Computed values

GGA-PBEsol gives an Al dopant on a Si site (site 2 of 2) in CaPd3Si2 (Imm2) (1 in 12) a unit-cell edge length a of 7.154 Å, a unit cell dimension b of 9.779 Å, a cell parameter along the c axis of 5.662 Å, a mean dopant-site bond length (CN = 7) of 2.572 Å and a ΔV_atom/V_atom of 0.305 %. GGA-PBEsol predicts that the Co3AgCu2 (11-20) surface (P3m1) (7.7 Å film) has a density of states within about 0.2 eV of the Fermi energy of 0.853 states/eV per atom, a spin polarization around the Fermi energy of -56.09 % and a maximum site-projected spin moment of 1.878 μ_B. GGA-PBEsol predicts that neutral antisite B on the Fe sublattice (site 1 of 3) in Fe7B3 (P63mc) (40-atom cell) has a density of states within about 0.4 eV of the Fermi energy of 0.896 states/eV per atom, a spin polarization around the Fermi energy of -6.75 %, a net spin magnetic moment per cell of 44.09 μ_B and a maximum site-projected spin moment of 1.915 μ_B. rev-vdW-DF2 gives Ta4IrC2 (Cmcm) a density of states within about 0.4 eV of the Fermi energy of 0.491 states/eV per atom. r²SCAN predicts that a Nb dopant on an In site in In2S3 (R-3c) (1 in 12) (remark: doubtful: two programs disagree under PBEsol) has a cell parameter along the c axis of 17.67 Å. HISS predicts that the (10-10) surface of FrKI2 (R-3m) (12.0 Å film) has a computed E_gap of 3.60 eV. HSE gives the YPd3Au4 (100) surface (I4/mmm) (4.1 Å film) (remark: doubtful: it includes the strain energy of another functional's geometry) a surface energy of 1.18 J/m^2. rVV10 gives a Cu dopant on a Sn site (6-fold site) in Sn3O4 (P21/c) (1 in 12) (remark: doubtful: the moment doesn't fit the electron count, so bands are partly filled on this k-mesh) a net spin magnetic moment per cell of 1.432 μ_B and a maximum site-projected spin moment of 0.778 μ_B. PET-OMat-S (machine-learned potential) gives a neutral Ga-on-Al antisite in Ga3AlAs2Sb2 (Cmm2) (32-atom cell, from the pure elements) a defect formation energy of 0.14 eV. GGA-PBEsol gives Rb2KTcO4 (I-4) an E_f of -1.61 eV atom⁻¹. LDA gives the TaRh2Al (100) surface (I4/mmm) (4.0 Å film) a work function Φ of 4.84 eV. LDA gives a sheet of GeSb2Te4 (R3m) (1 layer) (remark: doubtful) an ionization energy of 5.28 eV. r²SCAN gives a Hg dopant on an Ag site (site 2 of 2) in PtAgO2 (P2/m) (1 in 6) a computed maximum gap around the Fermi energy of 0.329 eV and a computed HOMO-LUMO energy gap ΔE_HL of 0.000 eV. GGA-PBEsol gives a neutral H interstitial defect in PtPd5 (C2/m) (36-atom cell, Pt-rich) a defect formation energy of -0.15 eV. LDA predicts that a neutral Br-on-As antisite in Zn3AsBr2I (Pm) (28-atom cell, from the pure elements) has a defect formation energy of 0.66 eV. r²SCAN predicts that neutral antisite Nb on the Al sublattice in AlNbO4 (C2/c) (24-atom cell) (remark: doubtful) has a net spin magnetic moment per cell of 2 μ_B. HSE gives a Ti dopant on a Nb site in NbVSb4 (Cm) (1 in 6) a substitutional energy of -0.08 eV. HSE predicts that the SrNiO3 (10-10) surface (P63mc) (9.3 Å film) has an ionization energy of 5.43 eV. GGA-PBEsol gives the (10-11) surface of Fe6Ga (R-3m) (10.2 Å film) a computed E_gap of 0.00 eV. r2SCAN+D3(BJ) predicts that neutral antisite Zn on the Mg sublattice in MgZnHfO4 (Imma) (28-atom cell, from the pure elements) has a defect formation energy of 2.99 eV. optB88-vdW predicts that a neutral Zn vacancy defect in Sc4Cu2ZnAl (R-3m) (32-atom cell, from the pure elements) (remark: doubtful: it includes the strain energy of another functional's geometry) has a defect formation energy of 1.43 eV. GGA-PBEsol predicts that AuCu4Ag2In2 (C2/m) has an E_f of 0.00 eV atom⁻¹. HSE predicts that Nb11Mo (Cmmm) (remark: doubtful: it includes the strain energy of another functional's geometry) has an E_f of -0.01 eV atom⁻¹. GGA-PBEsol gives a Se dopant on a Te site in RbSbTe2 (R-3m) (1 in 14) a computed maximum gap around the Fermi energy of 0.661 eV and a computed HOMO-LUMO energy gap ΔE_HL of 0.661 eV. GGA-PBEsol predicts that CrIr3 (Pmmn) has a bulk modulus K of 367 GPa. GAM gives the (001) surface of LaCrS3 (Pnma) (6.5 Å film) a maximum site-projected spin moment of 3.256 μ_B. mBEEF predicts that the (100) surface of WSi (P4/nmm) (11.0 Å film) (remark: doubtful: it includes the strain energy of another functional's geometry) has a surface energy of 3.20 J/m^2. vdW-DF-C09 gives Rh4Co (I4/m) a net magnetic moment μ of 0.40 μB/atom. HSE predicts that tolovkite (IrSbS) has a volume of 18.3 Å³ per atom. Measurements on IrSbS (Pca21) find a volume of 18.23 Å³/atom (diffraction). GGA-PBEsol predicts that Sr3Pb2Nb4O15 (P3m1) has a volume of 13.2 Å³ per atom. GGA-PBEsol predicts that a neutral O interstitial in La3Au2Ag3 (P-62m) (24-atom cell, from the pure elements) has a defect formation energy of -4.27 eV. rev-vdW-DF2 predicts that Mg2Ir3Sb (P-3m1) (remark: doubtful: it includes the strain energy of another functional's geometry) has an E_f of -0.04 eV atom⁻¹.